Simulation summary

## tetragonal PdAuSn in #107, (1 1 0) facet, 12.5 Å film
DFT-LDA results
remark: doubtful: it includes the strain energy of another functional's geometry
surface energy σ: 0.8 J/m²

## tetragonal dizirconium silicide in #140, indium replacing silicon, 1 in 8
DFT (PBEsol) results
near-Fermi-level density of states (DOS, window half-width ≈ 0.4 eV): 0.675 states/eV per atom

## tetragonal LaInO in #129
BLYP results
remark: doubtful: it includes the strain energy of another functional's geometry
enthalpy of formation: -2.2 eV per atom

## monoclinic silver indium telluride in #4
MS0 results
remark: doubtful: it includes the strain energy of another functional's geometry
enthalpy of formation: -0.3 eV per atom
experimental value: AgInTe2 (I-42d): formation enthalpy -115.1 kJ/mol, or -0.2982 eV/atom (powder, 298 K, solid-state EMF at 420-489 K)

## rhombohedral V4Mo in #166
DFT (PBEsol) results
V/N: 13 Å³ per atom

## Se in Pm-3m, (111) surface, 16.1 Å film
DFT (r2SCAN) results
mean NN distance: 2.730 Å
geometric slab thickness excluding atomic radii: 14.00 Å
shortest interatomic contact: 2.675 Å

## tetragonal Sc4Ru3In in #123, neutral vacancy on the indium sublattice, 32-atom cell
DFT (r2SCAN) results
average displacement of first-nearest-neighbor atoms away from the defect site: -0.054 Å
max. displacement of host atoms: 0.131 Å

## tetragonal Hf2TiO6 in #136
MACE-MPA-0 (machine-learned potential) results
elastic tensor component C44: 102.1 GPa
Poisson's ratio (Voigt–Reuss–Hill average): 0.292

## rhombohedral Rh4NiSi2 in #166, neutral vacancy on the rhodium sublattice (5-fold site), 28-atom cell
r2SCAN+rVV10 results
near-Fermi-level density of states (DOS, window half-width ≈ 0.4 eV): 0.710 states/eV per atom

## Ti2FePt in P4/mmm, (110) surface, 8.1 Å film
DFT (PBEsol) results
electron work function: 4.4 eV

## orthorhombic Pt5Zn2Al in #55, palladium replacing platinum (next to 1 Al, 7 Pt and 4 Zn), 1 in 20
DFT (r2SCAN) results
ΔE_sub: -0.1 eV

## monoclinic La4Br5Cl in #12, (0 1 0) facet, 4.0 Å film
DFT (PBEsol) results
ionization potential (IP): 2.5 eV